Calculated properties

We ran SOGGA11 on Cd incorporated on the Al sublattice in Ag1 Al1 Cu2 S4 [I4̄2m, no. 121] (1 of 4 replaced) and found that its energy of substitution is 2.63 eV.
When the (010) surface of ScRh6Ga5 [Cmmm] (19.2 Å film) is calculated with PBEsol, the work function Φ is 5.01 eV.
We ran PBEsol on Ge1 Sc5 Te4 [I4/m, no. 87] and found that its c33 is 178.6 GPa, its c44 is 26.19 GPa, its ν_VRH is 0.273, its longitudinal sound velocity v_l (polycrystalline) is 4.601 km s⁻¹, its transverse sound velocity v_t of the polycrystalline aggregate is 2.573 km s⁻¹ and its elastic-constant Debye temperature T_D is 297.0 K.
We ran HSE06 on a (001) film of Au2SnBi (about 8 Å thick ({10-10} on the underlying hexagonal axes)) and found that its work function Φ is 4.44 eV.
When a neutral Si vacancy defect (5-fold site) in La2 Mg1 Rh4 Si3 [P4̄m2, no. 115] (simulation box of 30 atoms) is calculated with r2SCAN+rVV10, the electronic DOS in a window of about ±0.4 eV centered on the Fermi energy is 0.512 states/eV per atom.
We ran HSE06 on HfTiCr6C4N4 [P-1] and found that its E_f is 0.01 eV/atom.
When Co2 In1 Pb1 Sn2 [Cmmm, no. 65] is calculated with SevenNet-l3i5 (machine-learned potential), the transverse sound velocity v_t of the polycrystalline aggregate is 1.455 km s⁻¹ and the elastic-constant Debye temperature T_D is 182.0 K.
Experimentally, bulk Ba1 Sn3 (P63/mmc) has a band gap of 0 eV (metallic, no gap). When the (0001) face of Ba1 Sn3 [P6₃/mmc, no. 194] (10.8-Å-thick slab) is calculated with PBEsol, the calculated bandgap energy is 0.00 eV.